thorium iron boride (ThFe4B) in P6/mmm | DFT-r2SCAN | density: 9.34 g/cm³ | energy above competing phases: 30 meV/atom | cohesive energy: 5.25 eV/atom | states at Fermi level: 0.47 per eV per atom
CsLi2Sb in Pmmn | r²SCAN+rVV10 | net magnetic moment: 0.0 μB per atom
V4O13P2 in P1 | r²SCAN+U | volume: 11 Å³ per atom
K3HSe2O8 in C2/c | DFT-r2SCAN | volume: 15 Å³ per atom [experiment: volume = 15.53 Å³/atom (diffraction)]
wurtzite ZnO in P63mc | DFT-HSE06 | calculated band gap: 2.5 eV [experiment: band gap = 3.4 eV (298 K)]
Zn3TeS2 in Cc | DFT-HSE06 | calculated least direct gap: 2.50 eV | density: 4.74 g/cm³ | energy above competing phases: 41 meV/atom
TaKOCl4 in C2 | DFT-r2SCAN | bulk modulus: 15 GPa
sodium gallium sulfide (NaGaS2) in I-42d | AFQMC on cohesion (against r²SCAN) | correction by AFQMC to the cohesive energy: 0.09 eV per atom